DFT results

Compound & Space group & System & Method & Result & measured \\
\hline
CaPd$_2$GeSi & P4/nmm & neutral Pd vacancy defect (VPd) (5-fold site), 30-atom cell & DFT-HSE06 & mean density of states in a window of roughly ±0.4 eV centred on E$_F$ 0.376 states/eV per atom & - \\
D03 Fe$_3$Ge & - & - & BLYP & mean density of states in a window of roughly ±0.4 eV centred on E$_F$ 0.916 states/eV per atom; spin polarization near E$_F$ -13.05 %; maximum atom-resolved spin moment 2.515 μB & Fe3Ge (Pm-3m): ordered moment = 2.2 μB (for Fe, magnetization and Mossbauer spectroscopy) \\
Ti$_4$Ni$_3$ & R$\bar{3}$ & W on the Ti site (WTi) (site 1 of 3), 1 in 16 & HSE12 & mean density of states in a window of roughly ±0.4 eV centred on E$_F$ 0.538 states/eV per atom & - \\
Pt$_2$Sn$_3$ & P6$_3$/mmc & - & DFT-PBEsol & mean density of states in a window of roughly ±0.4 eV centred on E$_F$ 0.332 states/eV per atom & - \\